Simulation summary

PET-OMAD-S (machine-learned potential) predicts that orthorhombic Zr$_{2}$HfTaGe$_{4}$ (Pmmm, orthorhombic) (-0.5% biaxial strain in the (010) plane) has an average volume per atom of 17.9 Å^3/atom.
When Pd (Fm-3m) is measured, the volume is 14.75 Å³/atom (diffraction). PW91 predicts that Pd (Fm-3m) has an average volume per atom of 15.3 Å^3/atom.
MACE-MPA-0 (machine-learned potential) gives Ti2MoRu (P4/mmm) an average volume per atom of 15.2 Å^3/atom.
PBE+rVV10L gives trigonal Zn$_{6}$SeS$_{2}$Te$_{3}$ (P31m, trigonal) an average volume per atom of 24.9 Å^3/atom.
PET-MAD-S 1.6 (machine-learned potential) gives rhombohedral ZrHfCN (R3m, rhombohedral) an average volume per atom of 12.4 Å^3/atom.
When unstrained SiC (P3m1) is measured, the volume is 10.34 Å³/atom (diffraction). MEAM (force field) gives 21R-silicon carbide (+1.5% uniaxial strain along [1-100]) an average volume per atom of 10.4 Å^3/atom.
In experiments on unstrained PbO (P4/nmm), the volume is 19.84 Å³/atom (diffraction). rev-vdW-DF2 predicts that orthorhombic lead(II) oxide (Pmn2$_{1}$, orthorhombic) (-1.6% biaxial strain in the (010) plane) has an average volume per atom of 18.7 Å^3/atom.
When MnNi (P4/mmm) at ambient pressure is measured, the volume is 11.89 Å³/atom (diffraction). DFT (PBE) gives L10 MnNi (P4/mmm) (at 12 GPa) (remark: doubtful: the run may have ended in a false, metastable or unconverged electronic or spin state) an average volume per atom of 10.9 Å^3/atom.
Experimentally, unstrained Si3N4 (P63/m) has a volume of 10.39 Å³/atom (150 K, diffraction). DFT (PBEsol) predicts that gamma-Si3N4 (Fd-3m) (-0.75% biaxial strain in the (001) plane) has an average volume per atom of 8.2 Å^3/atom.
In the lab, IrO2 (P42/mnm) shows a volume of 10.68 Å³/atom (diffraction). r²SCAN+D3(BJ) predicts that pyrite-type iridium oxide has an average volume per atom of 9.6 Å^3/atom.
DFT (PBE) predicts that rhombohedral MgZnO$_{2}$ (R-3m, rhombohedral) (+2.25% biaxial strain in the (0001) plane) has an average volume per atom of 10.2 Å^3/atom.
PET-MAD-S 1.6 (machine-learned potential) gives orthorhombic Na$_{6}$Cl$_{5}$I (Cmmm, orthorhombic) (+1% biaxial strain in the (001) plane) an average volume per atom of 24.4 Å^3/atom.